Q: What does r2SCAN+D3(BJ) give for Pt4HfSe9Te (P3m1, trigonal) (biaxial ε∥ = +1.6%, (0001) plane)?
A: The lowest optical phonon at the zone centre (negative if imaginary) is 17.55 cm⁻¹.

Task: estimate the HSE06+D3(BJ) result for BiPTe2Br2 (Pm, monoclinic).
Answer: calculated band gap 0.86 eV

Q: What does DFT-HSE06 give for Al4RhNbTi2 (Pmmm, orthorhombic)?
A: The calculated band gap is 0.00 eV.

Task: estimate the r2SCAN+rVV10 result for Au2Ca5O8 (I4/mmm, tetragonal).
Answer: electron effective mass 0.53 m_e

Q: What does r2SCAN-L give for WNb4CN4 (P-6m2, hexagonal)?
A: The volume is 10.9 Å³/atom.

Task: estimate the PET-OMAD-S (machine-learned potential) result for TiMo2C3 (I4/mmm, tetragonal).
Answer: shear modulus (Hill average) 151.4 GPa, Young's modulus (Hill average) 387.7 GPa, elastic constant C11 495.4 GPa, elastic constant C12 255.7 GPa, elastic constant C13 141.5 GPa and elastic constant C33 583.4 GPa

Q: What does PBEsol+D3(BJ) give for AlGa5P4Sb2 (Pmm2, orthorhombic) (remark: doubtful: it includes the strain energy of another functional's geometry)?
A: The formation energy is -0.23 eV/atom.

Q: What does DFT-r2SCAN give for TlRb3Cl4 (I4/mmm, tetragonal) (biaxial ε∥ = +1.5%, (100) plane)?
A: The calculated band gap is 4.28 eV.

Q: What does r2SCAN+rVV10 give for Tl3TeBr (C2/m, monoclinic) (constrained to the Tl3TeCl lattice)?
A: The lowest optical phonon at the zone centre (negative if imaginary) is 14.76 cm⁻¹.

Task: estimate the DFT-r2SCAN result for Ga2SrB2O7 (R32, rhombohedral).
Answer: electron effective mass 0.55 m_e

Q: What does DFT-HSE06 give for Zr8CN (Fm-3m, cubic) (remark: without LO-TO splitting)?
A: The highest zone-center phonon is 520 cm-1.

Q: What does PET-OMAD-S (machine-learned potential) give for YPd2Al (P63/mmc) (at 3 GPa) (remark: without LO-TO splitting)?
A: The highest zone-center phonon is 301 cm-1.

Q: What does rVV10 give for CuC2N2S2 (P-1, triclinic)?
A: The density is 2.477 g/cm³, the mean distance to the nearest neighbour is 1.412 Å, the lattice constant a is 3.905 Å, the lattice constant b is 5.559 Å, the lattice constant c is 5.974 Å and the mean distance from the Cu site to its 2 nearest neighbours is 1.887 Å.
In the lab, it shows a density of 2.356 g/cm³ and a = 3.916, b = 5.656, c = 6.068 Å (triclinic chain structure, 295 K, synchrotron powder XRD, on the paper's own axes).

Task: estimate the DFT-r2SCAN result for BiSrBaSbO6 (Cm, monoclinic).
Answer: calculated smallest direct gap 3.273 eV

Q: What does HLE17 give for Zn2MgAs2 (P-3m1, trigonal)?
A: The hole mass (harmonic mean over directions) is 0.209 m_e.

Task: estimate the DFT (LDA) result for WScCa2O6 (C2/m, monoclinic).
Answer: volume 11.7 Å³/atom

Q: What does HSE12s give for BaTi2Ir2 (I4/mmm)?
A: The calculated band gap is 0.00 eV.

Task: estimate the GAM result for 2H delafossite AlAgO2 (biaxial ε∥ = -1.5%, (11-20) plane).
Answer: volume 11.4 Å³/atom
Measurements on unstrained AlAgO2 (P63/mmc) find a volume of 11.09 Å³/atom (diffraction).

Q: What does SCAN+rVV10 give for RbGeAs (P3m1, trigonal) (constrained to the KGeAs lattice)?
A: The calculated smallest direct gap is 0.411 eV.

Q: What does DFT-PBEsol give for K2NiF4-type MnSr2O4 (biaxial ε∥ = +1.2%, (100) plane) (remark: not the ground state)?
A: The calculated band gap is 0.00 eV.

Q: What does B3LYP give for ZnLi2SiS2Te2 (C2, monoclinic)?
A: The calculated band gap is 2.86 eV.

Task: estimate the DFT-PBEsol result for ScZn2LiSe4 (I-42m, tetragonal).
Answer: lowest optical phonon at the zone centre (negative if imaginary) 62.77 cm⁻¹, mean electronic relative permittivity 6.429, long-wavelength refractive index (mean over directions) 2.535 and birefringence (extraordinary less ordinary index) 0.075

Task: estimate the DFT-r2SCAN result for TiScMg (P3m1, trigonal).
Answer: density 3.046 g/cm³, mean distance to the nearest neighbour 3.000 Å, lattice constant a 3.098 Å, lattice constant c 7.684 Å and mean distance from the Ti site to its 12 nearest neighbours 3.065 Å

Q: What does CAM-B3LYP give for AsSeBr (P2_1/m, monoclinic) (constrained to the AsSeCl lattice)?
A: The calculated band gap is 3.76 eV.

Task: estimate the DFT-PBEsol result for Hf2Mg2AsP3 (Pm, monoclinic).
Answer: longitudinal speed of sound in a polycrystal 5.038 km/s, transverse speed of sound in a polycrystal 2.841 km/s and elastic Debye temperature 354.6 K

Task: estimate the rev-vdW-DF2 result for GaInSSe (Cm, monoclinic) (biaxial ε∥ = -0.75%, (001) plane).
Answer: calculated smallest direct gap 1.363 eV

Q: What does DFT-r2SCAN give for BAl5N4P2 (P3m1, trigonal)?
A: The density of states within about 0.4 eV of the Fermi level is 0.057 states/eV per atom.

Q: What does DFT-HSE06 give for B3 MgSe (biaxial ε∥ = +1.2%, (111) plane)?
A: The calculated smallest direct gap is 3.469 eV.
Experiment gives unstrained MgSe (zinc blende, F-43m) a band gap of 4.05 eV (300 K).

Q: What does DFT-r2SCAN give for Al2MgSr (R3m, rhombohedral)?
A: The volume is 27.4 Å³/atom.

Task: estimate the PET-OMAD-S (machine-learned potential) result for Na3Ir3Se5S (Cm).
Answer: formation energy -0.61 eV/atom

Task: estimate the DFT (LDA) result for PtHf2Se4Te2 (P3m1, trigonal).
Answer: density of states within about 0.2 eV of the Fermi level 0.189 states/eV per atom

Task: estimate the DFT-r2SCAN result for AlBP2 (R3m, rhombohedral) (+2% strain applied along the [0001] axis).
Answer: mean transverse strain -0.359 %